Simulation summary

Q: What does PBE0 give for pyrochlore yttrium dititanate (remark: without LO-TO splitting)?
A: The highest phonon wavenumber at q = 0 (without LO–TO splitting) is 803 cm⁻¹.

Q: What does PET-MAD, harmonic, on a structure that the potential relaxed and DFT didn't give for KLuW2O8 (C2/c) (remark: without LO-TO splitting)?
A: The highest phonon wavenumber at q = 0 (without LO–TO splitting) is 894 cm⁻¹.

Task: estimate the r2SCAN+D3 result for SiP2O7 (Pa-3) (remark: without LO-TO splitting).
Answer: highest phonon wavenumber at q = 0 (without LO–TO splitting) 1368 cm⁻¹
When SiP2O7 (Pa-3) is measured, the highest zone-centre phonon is 1234 cm⁻¹ (cubic, polycrystal, Ag mode, Raman spectroscopy).

Task: estimate the SCAN result for α-sodium tetrathiophosphate (remark: without LO-TO splitting).
Answer: highest phonon wavenumber at q = 0 (without LO–TO splitting) 566 cm⁻¹
Measurements on Na3PS4 (P-421c) find a highest zone-centre phonon of 570 cm⁻¹ (powder, 100 K, Raman).

Task: estimate the r2SCAN meta-GGA result for Mg2Si (dimagnesium silicide) (Fm-3m) (remark: without LO-TO splitting).
Answer: highest phonon wavenumber at q = 0 (without LO–TO splitting) 284 cm⁻¹
When it is measured, the highest zone-centre phonon is 266.9 cm⁻¹ (300 K, infrared-active TO mode).

Q: What does revTPSS give for LaVO4 (P21/c) (remark: without LO-TO splitting)?
A: The highest phonon wavenumber at q = 0 (without LO–TO splitting) is 874 cm⁻¹.
In experiments on LaVO4 (P21/c), the highest zone-centre phonon is 881 cm⁻¹ (monazite, infrared).

Task: estimate the r2SCAN+D4 result for hcp elemental magnesium (P63/mmc) (remark: without LO-TO splitting).
Answer: highest phonon wavenumber at q = 0 (without LO–TO splitting) 266 cm⁻¹
When it is measured, the highest zone-centre phonon is 7.23 THz (hcp, 290 K, Γ3+ mode, from force-constant fit to measured phonon data).

Task: estimate the vdW-DF2 result for SrFe2As2 (strontium iron arsenide) (I4/mmm) (remark: without LO-TO splitting).
Answer: highest phonon wavenumber at q = 0 (without LO–TO splitting) 233 cm⁻¹
Experimentally, SrFe2As2 (I4/mmm) has a highest zone-centre phonon of 264 cm⁻¹ (tetragonal ThCr2Si2 type, 300 K, polarized Raman scattering).

Task: estimate the rev-vdW-DF2 result for delafossite CuGaO2 (R-3m) (remark: without LO-TO splitting).
Answer: highest phonon wavenumber at q = 0 (without LO–TO splitting) 690 cm⁻¹
As measured, it has a highest zone-centre phonon of 729 cm⁻¹ (rhombohedral delafossite, Raman spectroscopy).

Task: estimate the HSE06+D3 result for KTaO3 (potassium tantalum oxide) (Pm-3m) (remark: without LO-TO splitting).
Answer: highest phonon wavenumber at q = 0 (without LO–TO splitting) 553 cm⁻¹
When it is measured, the highest zone-centre phonon is 838 cm⁻¹ (cubic perovskite, 232 K, infrared reflectance).

Task: estimate the AM05 result for wulfenite (PbMoO4) (I41/a) (remark: without LO-TO splitting).
Answer: highest phonon wavenumber at q = 0 (without LO–TO splitting) 870 cm⁻¹
Experiment gives PbMoO4 (I41/a) a highest zone-centre phonon of 876 cm⁻¹ (tetragonal wulfenite, powder, Raman spectroscopy).

Q: What does HSE06+D3 give for zircon-type LuVO4 (I41/amd) (remark: without LO-TO splitting)?
A: The highest phonon wavenumber at q = 0 (without LO–TO splitting) is 963 cm⁻¹.
Experimentally, it has a highest zone-centre phonon of 900 cm⁻¹ (single crystal, polarized micro-Raman spectroscopy).

Task: estimate the revPBE+D3 result for 3C-SiC (F-43m) (remark: without LO-TO splitting).
Answer: highest phonon wavenumber at q = 0 (without LO–TO splitting) 807 cm⁻¹
In the lab, it shows a highest zone-centre phonon of 797.5 cm⁻¹ (3C (zinc blende), 292 K, FTIR reflectance).

Task: estimate the optB86b-vdW result for tiemannite (mercury(II) selenide) (remark: without LO-TO splitting).
Answer: highest phonon wavenumber at q = 0 (without LO–TO splitting) 118 cm⁻¹
In experiments on HgSe (F-43m), the highest zone-centre phonon is 133 cm⁻¹ (90 K, Raman scattering).

Q: What does GGA-PBE give for cubic nickel monoxide (remark: without LO-TO splitting)?
A: The highest phonon wavenumber at q = 0 (without LO–TO splitting) is 330 cm⁻¹.
In the lab, it shows a highest zone-centre phonon of 399 cm⁻¹ (at room temperature, by infrared reflectivity, on a single crystal).

Task: estimate the r2SCAN+U result for calcite-type iron(III) borate (remark: without LO-TO splitting).
Answer: highest phonon wavenumber at q = 0 (without LO–TO splitting) 1227 cm⁻¹

Q: What does RPBE give for perovskite potassium trifluorocobaltate(II) (remark: without LO-TO splitting)?
A: The highest phonon wavenumber at q = 0 (without LO–TO splitting) is 326 cm⁻¹.
Experimentally, it has a highest zone-centre phonon of 422.9 cm⁻¹ (infrared reflectivity fit).

Q: What does BEEF-vdW give for GdFeO3-type YTiO3 (remark: without LO-TO splitting)?
A: The highest phonon wavenumber at q = 0 (without LO–TO splitting) is 503 cm⁻¹.
Experimentally, it has a highest zone-centre phonon of 650 cm⁻¹ (single crystal, 80 K, polarized Raman scattering).

Task: estimate the r2SCAN+D4 result for rock-salt rubidium bromide (Fm-3m) (remark: without LO-TO splitting).
Answer: highest phonon wavenumber at q = 0 (without LO–TO splitting) 91 cm⁻¹
In the lab, RbBr (Fm-3m) shows a highest zone-centre phonon of 88 cm⁻¹ (film, far-infrared transmission).

Q: What does PET-OMAD, harmonic, on a structure that the potential relaxed and DFT didn't give for double perovskite barium magnesium tungstate (Fm-3m) (remark: without LO-TO splitting)?
A: The highest phonon wavenumber at q = 0 (without LO–TO splitting) is 800 cm⁻¹.
In experiments on it, the highest zone-centre phonon is 812 cm⁻¹ (powder, Raman).

Task: estimate the r2SCAN+D4 result for Cr2O3 (R-3c) (remark: without LO-TO splitting).
Answer: highest phonon wavenumber at q = 0 (without LO–TO splitting) 680 cm⁻¹

Task: estimate the r2SCAN-L result for rock-salt AgF (Fm-3m) (remark: without LO-TO splitting).
Answer: highest phonon wavenumber at q = 0 (without LO–TO splitting) 184 cm⁻¹
As measured, it has a zone-centre TO phonon of 176 cm⁻¹ (low temperature).

Task: estimate the revPBE result for Rb2ZrF6 (P-3m1) (remark: without LO-TO splitting).
Answer: highest phonon wavenumber at q = 0 (without LO–TO splitting) 539 cm⁻¹

Q: What does AM05 give for gamma-copper monobromide (F-43m) (remark: without LO-TO splitting)?
A: The highest phonon wavenumber at q = 0 (without LO–TO splitting) is 135 cm⁻¹.
As measured, it has a highest zone-centre phonon of 135 cm⁻¹ (77 K, inelastic neutron scattering).